FeNiO2 [C2/m, no. 12], -1% uniaxial strain along [010] by RPBE -> magnetization M 0.00 μ_B/atom
nickel chromate [Cmcm, no. 63], +1.6% biaxial strain in the (001) plane by DFT-LDA -> magnetization M 0.26 μ_B/atom
K6TiCr2F18 [P321, no. 150] by PBE+U -> magnetization M 0.15 μ_B/atom
1T-chromium ditelluride, on the lattice of RhTe2 by DFT (PBE) -> magnetization M 0.89 μ_B/atom; vs experiment: unstrained CrTe2 (P-3m1): saturation moment per atom = 0.7 μB (magnetisation)